First-principles data

compound, space group, system, functional, remark, result, experiment
AlIn₅PAs₅, "P1, no. 1", "neutral Al-on-As antisite defect (Al_As) (site 5 of 5), 24-atom cell, from the pure elements", PBEsol+D3, doubtful: it includes the strain energy of another functional's geometry, E_form 2.16 eV, -
Ni₄CdZnO₈, "F-43m, no. 216", -, DFT (PBE), -, D(E) averaged from about 0.4 eV below to about 0.4 eV above EF 0.507 states/eV per atom; spin polarisation in the vicinity of the Fermi level 83.85 %; highest spin magnetic moment among all atomic sites 0.764 Bohr magnetons, -
WTaN₂, "Pmc2₁, no. 26", "(010) face, 17.5 Å film", DFT (PBE), -, vacuum work function 4.36 eV, -
Ga₂InP₃, "P3m1, no. 156", "(11-20) face, 5.9 Å film", PBEsol+D3, -, electron affinity χ 4.93 eV, -
L12 AuCu3, Pm-3m, "(111) surface, 8.6 Å film", EAM (force field), -, γ_surf 1.37 J m-2, -
SnSi₂CGe₂, "P3m1, no. 156", "(11-20) face, 5.7 Å film", r2SCAN meta-GGA, doubtful: the cell's symmetry or starting geometry may have kept it from a lower structure, γ_surf 1.24 J m-2, -
Ga₂Sc₂YN₅, "R-3m, no. 166", "neutral interstitial H (Hᵢ), 30-atom cell, from the pure elements", DFT (PBE), doubtful: it includes the strain energy of another functional's geometry, E_form 1.22 eV, -
SnGe₇, "Cm, no. 8", "As dopant on a Sn site (As_Sn), 1 in 4", r2SCAN meta-GGA, doubtful: it includes the strain energy of another functional's geometry, ΔE_sub 0.13 eV, -
KCs₃Se₆, "Cm, no. 8", -, DFT (PBE), -, ΔEf -0.82 eV/atom, -
WSSe, -, "neutral S vacancy (V_S) in a sheet, 36-atom cell", r2SCAN meta-GGA, doubtful, valence band maximum below the vacuum level 5.82 eV, -
ScNaSTe, "R3m, no. 160", "(11-20) face, 6.0 Å film", MS2, -, computed min. direct gap 1.268 eV, -
NiCoRu, "P3m1, no. 156", -, DFT (PBEsol), -, net spin moment 0.54 Bohr magnetons per atom, -
Sn3S5Se, P3m1, "neutral S vacancy (site 2 of 5), 36-atom cell", HSE06@PBE, -, computed widest gap in the density of states around EF 1.266 eV; computed occupied-unoccupied gap 1.266 eV, -
AgLiS, Cmcm, "(100) surface, 4.5 Å film", DFT (PBE), -, valence band maximum below the vacuum level 5.41 eV, -
MnHfBe₂₄, "C2/m, no. 12", -, DFT (PBE), -, a-axis lattice constant 8.450 Å; lattice constant b 7.344 Å; unit-cell edge length c 8.393 Å, -
AuMg₃, "P-3c1, no. 165", "(0001) face, 4.3 Å film", EAM (force field), -, γ_surf 0.48 J m-2, -
MoZrS₄, "P-6m2, no. 187", "neutral Mo-on-Zr antisite defect (Mo_Zr), 54-atom cell", PBE+D3(BJ), -, D(E) averaged from about 0.4 eV below to about 0.4 eV above EF 0.241 states/eV per atom, -
BC8 C, -, "substitutional Ga (Ga_C), 1 in 32", DFT (PBE), -, net μ_spin per cell 0.980 Bohr magnetons; highest spin magnetic moment among all atomic sites 0.329 Bohr magnetons, -
R8 Si, "R-3, no. 148", "(10-11) face, 15.0 Å film, hydrogen-capped", DFT (PBEsol), -, valence band maximum below the vacuum level 4.13 eV, -
MoWO₆, "Pmn2₁, no. 31", "2D sheet, 2 layers", HSE06@PBE, -, computed band-gap energy 2.81 eV, -
zinc blende AlP, -, -, DFT (PBEsol), -, volume per atom 20.5 Å³/atom, -
Nb3Ir, Pm-3n, -, PET-OMat-S (machine-learned potential), -, volume per atom 17.3 Å³/atom, volume 16.89 Å³/atom (diffraction)
LiTa2S4, -, "neutral S vacancy (6-fold site) in a sheet, 28-atom cell, from the pure elements", RPBE, doubtful: it includes the strain energy of another functional's geometry, E_form 3.54 eV, -
Bi₃SbTe₆, -, 2D sheet, DFT-LDA, -, electron affinity χ 4.77 eV, -